Task: estimate the r2SCAN result for tetragonal TiTa2Be2 [#127].
Answer: volume 13.9 Å³/atom

Task: estimate the r2SCAN+rVV10 result for Ni2PdCl6 [P21/m].
Answer: magnetic moment 0.00 μB/atom

Task: estimate the r2SCAN result for monoclinic NiAs2 [#15].
Answer: density 6.53 g/cm³ and cohesive energy 3.65 eV/atom
Measurements on NiAs2 (rammelsbergite, Pnnm) find a density of 7.1 g/cm³ (specific gravity of natural mineral, ±0.1).

Task: estimate the r2SCAN result for rhombohedral La4Zr3O12 [#146].
Answer: volume 14.4 Å³/atom

Q: What does r2SCAN+U give for triclinic VB3O6 [#2]?
A: The formation energy is -2.58 eV/atom.

Task: estimate the r2SCAN+U result for orthorhombic CoFeCrO4 [#74].
Answer: calculated least direct gap 1.90 eV

Q: What does r2SCAN+U give for Sr2MoO4 [Immm]?
A: The formation energy is -2.76 eV/atom.

Q: What does PBE give for monoclinic Lu2Sc3O7 [#12]?
A: The density is 7.01 g/cm³, the energy above competing phases is 45 meV/atom, the cohesive energy is 6.94 eV/atom and the states at Fermi level is 0.11 per eV per atom.

Task: estimate the r2SCAN result for BeO [P63mc].
Answer: volume 6.8 Å³/atom
Measurements on BeO (P42/mnm) find a volume of 6.97 Å³/atom (diffraction).

Q: What does HSE06 give for cubic RbNa2Bi [#225]?
A: The calculated band gap is 0.43 eV.

Q: What does r2SCAN give for Ni3Te2S2 [R-3c]?
A: The magnetic moment is 0.00 μB/atom.

Q: What does r2SCAN give for CuHAsO4 [Pc]?
A: The density is 4.11 g/cm³, the energy above competing phases is 45 meV/atom and the cohesive energy is 3.98 eV/atom.

Q: What does PBE give for hexagonal KSnAs [#186]?
A: The density is 3.91 g/cm³, the energy above competing phases is 19 meV/atom and the cohesive energy is 2.72 eV/atom.

Task: estimate the optB86b-vdW result for monoclinic Rb2PdS3 [#11].
Answer: volume 27.5 Å³/atom

Task: estimate the HSE06 result for cubic CaTiF6 [#225].
Answer: calculated least direct gap 7.13 eV and density 2.38 g/cm³

Q: What does r2SCAN give for rhombohedral KBe2(BO3)F2 [#155]?
A: The electronic permittivity by r2SCAN is 2.15.

Task: estimate the r2SCAN0 result for vaterite-type YBO3 [#15].
Answer: formation energy -3.45 eV/atom

Task: estimate the r2SCAN+rVV10 result for rhombohedral Sr2GaOsO6 [#166].
Answer: largest atomic moment 1.15 μB and magnetisation 0.00 T

Task: estimate the r2SCAN+rVV10 result for tetragonal MgBeI4 [#112].
Answer: volume 36.5 Å³/atom

Task: estimate the r2SCAN result for OsAl2 [P6222].
Answer: calculated band gap 0.48 eV

Task: estimate the PBE result for monoclinic Cs3LaF6 [#14].
Answer: density 4.07 g/cm³, energy above competing phases -30 meV/atom and cohesive energy 4.62 eV/atom

Task: estimate the PBE result for monoclinic Na2Nb3B12 [#12].
Answer: magnetic moment 0.00 μB/atom

Task: estimate the r2SCAN+rVV10 result for Rb2AgRhCl6 [Fm-3m].
Answer: volume 24.7 Å³/atom

Task: estimate the r2SCANh result for hexagonal KSnN [#186].
Answer: volume 20.3 Å³/atom

Task: estimate the r2SCAN+rVV10 result for CuIn5Po8 [P-42m].
Answer: formation energy -0.23 eV/atom

Task: estimate the r2SCAN+rVV10 fit to orders result for rhombohedral CrBr3 [#148].
Answer: magnon bandwidth by the fit to orders 23 meV, Curie-Weiss temperature by the fit to orders 76 K and spin-wave stiffness by the fit to orders 34 meV Å²
In the lab, it shows a Curie-Weiss temperature of 47 K (fit above about 100 K).

Task: estimate the HSE06 result for monoclinic Li3InCl6 [C2/m].
Answer: calculated band gap 4.89 eV

Task: estimate the PBE result for monoclinic ordered Hf0.5Ti0.5NiSi [#11].
Answer: calculated band gap 0.00 eV

Q: What does r2SCAN+U+rVV10 give for LiCoCl3 [R3c]?
A: The formation energy is -1.43 eV/atom.

Q: What does PBE give for trigonal Na2EuHg2 [#164]?
A: The volume is 32.1 Å³/atom.

Task: estimate the LDA result for TiVC2 [I41/amd] (compare: mixture).
Answer: calculated band gap in LDA 0.00 eV

Q: What does PBEsol+DMFT at 600 K, paramagnetic give for tetragonal ordered Rb0.5K0.5CuF3 [#97] (double counting: following, kelvin: 600)?
A: The paramagnet's largest lasting local moment along one axis by DMFT is 1.0 μB and the largest instantaneous local moment along one axis by DMFT is 0.98 μB.